DFT results

formula	space group	system	functional	remark	result	experiment
Bi4Ge3O12	I4/mmm	+4.5% uniaxial strain along [110], other dimensions held	HSE06+D3(BJ)	-	onset of strong absorption (10 per μm) 4.903 eV; reflectance at 589 nm 16.30 %; refractive index at 589 nm 2.354; extinction coefficient at 589 nm 0.000; refractive index at 193 nm 2.976; extinction coefficient at 193 nm 1.615	unstrained Bi4Ge3O12 (I-43d): refractive index 2.15 (quoted scintillator value)
LaS2Tl	R-3m, rhombohedral	-	DFT (r2SCAN)	-	energy of formation -1.76 eV per atom	-
AgInSe2	R-3m	+2% uniaxial strain along [11-20]	DFT (LDA)	-	density of states within about 0.2 eV of the Fermi level 0.335 states/eV per atom; mean Fermi velocity 4.166 10⁵ m/s	-
AsFeMn2	F-43m, cubic	-	OFR2	doubtful	density of states within about 0.2 eV of the Fermi level 0.656 states/eV per atom; mean Fermi velocity 1.898 10⁵ m/s; spin polarisation near the Fermi level 98.78 %; largest spin moment on one atom 2.691 μB	-